Computed values

Task: estimate the HSE06 hybrid DFT result for BeSrLi2F6 (space group F222).
Answer: calculated band gap 9.2 eV

Q: What does HSE06 hybrid DFT give for LaLuY2O6 (space group R3)?
A: The net magnetic moment is 0.0 μB per atom.

Q: What does r2SCAN+rVV10 give for metaboric acid (space group P4_1)?
A: The density is 2.76 g/cm³, the energy above competing phases is 58 meV/atom and the cohesive energy is 5.56 eV/atom.
When HBO2 (phase not stated) is measured, the density is 2.486 g/cm³.

Task: estimate the r2SCANh result for Mg3ZnS4 (space group P-43m).
Answer: formation energy -1.5 eV per atom

Q: What does r2SCAN meta-GGA give for Pb9Hg2Cs4 (space group I4mm)?
A: The volume is 44 Å³ per atom.

Task: estimate the rev-vdW-DF2 result for thallous sulfide (space group P31m).
Answer: volume 30 Å³ per atom
As measured, Tl2S (R3) has a volume of 28.71 Å³/atom (diffraction).

Task: estimate the r2SCAN+rVV10 result for OsCoFe2 (space group Fm-3m).
Answer: formation energy 0.1 eV per atom

Q: What does r2SCAN+rVV10 give for NbI3Br (space group C2)?
A: The density is 5.29 g/cm³, the energy above competing phases is 6 meV/atom and the cohesive energy is 3.22 eV/atom.

Task: estimate the an optimally tuned hybrid with spin-orbit coupling result for TlNbWO6 (space group Ima2).
Answer: calculated band gap 4.7 eV

Q: What does r2SCAN+U+rVV10 give for MnNiRb2Br6 (space group I4/m)?
A: The volume is 28 Å³ per atom.

Task: estimate the r2SCANh result for SOD-zinc(II) oxide.
Answer: volume 14 Å³ per atom
Measurements on ZnO (P63mc) find a volume of 11.90 Å³/atom (293 K, diffraction).

Q: What does r2SCAN+D4 give for P2O2Br8 (space group P-1)?
A: The formation energy is -0.7 eV per atom.

Q: What does the learned potential PET-MAD (on structures that it relaxed and DFT didn't) give for rock-salt NaF (space group Fm-3m) (ion: Na, by: vacancy)?
A: The migration barrier for Na by vacancies, by a learned potential is 0.75 eV and the migration barrier for Na by vacancies in all three directions, by a learned potential is 0.75 eV.

Q: What does r2SCAN+rVV10 give for K2TaCl6 (space group I4/mmm)?
A: The density is 3.32 g/cm³, the energy above competing phases is 7 meV/atom and the cohesive energy is 3.96 eV/atom.
When K2TaCl6 (phase not stated) is measured, the density is 3.017 g/cm³.

Task: estimate the r2SCAN+rVV10 result for AlAgSi2P4 (space group I-42m).
Answer: energy above competing phases 36 meV/atom

Q: What does HSE06 hybrid DFT give for AuCa2Sb (space group Fm-3m)?
A: The calculated band gap is 0.4 eV.

Task: estimate the r2SCAN meta-GGA result for Li2TiF6 (space group P42/mnm).
Answer: formation energy -3.5 eV per atom

Q: What does GW (G₀W₀@HSE06) give for KPtTlH6 (space group F-43m) (start: HSE06)?
A: The calculated band gap is 4.5 eV.

Task: estimate the r2SCAN+rVV10 result for Cu2SeS3 (space group P2_1/m).
Answer: net magnetic moment 0.0 μB per atom

Q: What does r2SCAN meta-GGA give for BaTlBO3 (space group P-3m1)?
A: The formation energy is -2.4 eV per atom.

Task: estimate the r2SCAN+rVV10 result for N2H8Br4 (space group P-42m).
Answer: density 2.77 g/cm³, energy above competing phases 21 meV/atom and cohesive energy 2.94 eV/atom

Q: What does HSEsol give for NaCl-type tin(II) sulfide?
A: The calculated band gap is 0.0 eV.
In the lab, SnS (α, herzenbergite) shows a band gap of 1.1 eV (bulk).

Q: What does r2SCAN+rVV10 give for Hg3AsSeI (space group P3)?
A: The energy above competing phases is 22 meV/atom.

Task: estimate the r2SCAN+rVV10 result for Au3RbS2 (space group P-3m1).
Answer: shear modulus 7 GPa and Young's modulus 20 GPa

Task: estimate the GGA-PBE result for Na2CrO4 (space group Fd-3m) (compare: structure).
Answer: volume in PBE 12.95 Å³ per atom and formation energy in PBE -1.918 eV per atom
As measured, Na2CrO4 (Cmcm) has a volume of 13.84 Å³/atom (diffraction). As measured, Na2CrO4 (orthorhombic, Cmcm) has a formation enthalpy of -1329 kJ/mol (298 K).

Task: estimate the r2SCAN+rVV10 result for Th2CF2 (space group R-3m).
Answer: formation energy -2.4 eV per atom

Q: What does r2SCAN+rVV10 give for Fe2BeSi2 (space group P4/mmm)?
A: The formation energy is -0.1 eV per atom.

Task: estimate the r2SCAN meta-GGA result for Os2MnB2 (space group P4/mbm).
Answer: volume 11 Å³ per atom

Task: estimate the r2SCAN fit to orders, Monte Carlo result for LuTiO3 (space group Pnma) (transition: Curie).
Answer: Curie temperature by the fit to orders 143 K

Q: What does r2SCAN+rVV10 give for MoTa3SiP3 (space group Pmm2)?
A: The density is 10.20 g/cm³, the energy above competing phases is 68 meV/atom, the cohesive energy is 6.64 eV/atom and the states at Fermi level is 0.12 per eV per atom.

Task: estimate the r2SCAN meta-GGA result for Al3LiP2S2 (space group F-43m).
Answer: net magnetic moment 0.0 μB per atom

Task: estimate the HSE06 with spin-orbit coupling result for Ti2Ba3Li4N6 (space group C2/m).
Answer: excess of the least direct gap over the band gap by HSE06 with spin-orbit coupling 0.00 eV and narrowing of HSE06's band gap by spin-orbit coupling 0.00 eV